Calculated properties

Formula	Space group	System	Theory	Result	expt.
orthorhombic AuLiNaSb	No. 59	-	r2SCAN+rVV10	E_form -0.50 eV atom⁻¹	-
monoclinic Mn2TiO6H2	No. 12	-	r2SCAN+U	theoretical density 4.13 g/cc	-
cubic Sn2Pd3NiGd2	No. 224	-	r²SCAN	maximum atomic magnetic moment μ_max 7.06 Bohr magnetons; saturation magnetization 0.00 T; absolute value of the spin polarization at E_F 0.0 %; energy gain of the FM state over the most stable alternative spin configuration -5 meV per magnetic atom	-
orthorhombic LaNaRb2P2	No. 72	-	r²SCAN	net spin moment 0.00 μB per atom	-
BaPd4Sn2	I4/mcm	-	PBE	theoretical density 8.84 g/cc; formation energy ΔE_cp relative to the most competing phases -25 meV per atom; atomization energy per atom 3.94 eV atom⁻¹; total DOS at the Fermi energy 0.45 per eV per atom	-
tetragonal TaTi3S2	No. 99	-	r2SCAN+rVV10	average volume per atom 16.3 Å³/atom	-
hexagonal BiPbNaCl6	No. 174	-	r2SCAN+rVV10	theoretical density 5.10 g/cc; formation energy ΔE_cp relative to the most competing phases 12 meV per atom; atomization energy per atom 3.12 eV atom⁻¹	-
rhombohedral BFO	No. 161	transition: Néel	r2SCAN linear response, Monte Carlo	Néel point calculated by the linear-response method 653 K	Néel temperature 640 K (rhombohedrally distorted perovskite, G-type)
monoclinic HfGeTe3	No. 12	-	r2SCAN+rVV10	theoretical density 6.91 g/cc; atomization energy per atom 4.15 eV atom⁻¹	-
monoclinic HfI3 (hafnium triiodide)	No. 12	-	HSE06	net spin moment 0.00 μB per atom	-
trigonal Pb3TeI4	No. 164	-	r2SCAN+rVV10	Pb s character of the valence band edge 16 %	-
monoclinic MnCa2SbO6	No. 11	-	r2SCAN+U	maximum atomic magnetic moment μ_max 3.40 Bohr magnetons; saturation magnetization 0.00 T; energy gain of the FM state over the most stable alternative spin configuration -2 meV per magnetic atom	-
SnP	P63/mmc	compare: mixture	PBE against the same mixture	PBE decomposition energy E_d (compound minus competing-phase mixture) 85 meV per atom	-
KPF6	R-3	-	HSE06	average volume per atom 16.7 Å³/atom	KPF6 (Pa-3): volume 14.32 Å³/atom (diffraction)
orthorhombic PtScSi	No. 62	-	PBE	theoretical density 8.84 g/cc; atomization energy per atom 5.93 eV atom⁻¹; total DOS at the Fermi energy 0.39 per eV per atom	-
LaTiN2F	Cc	-	r2SCANh	calculated lowest direct bandgap 2.49 eV; theoretical density 5.99 g/cc; formation energy ΔE_cp relative to the most competing phases 53 meV per atom	-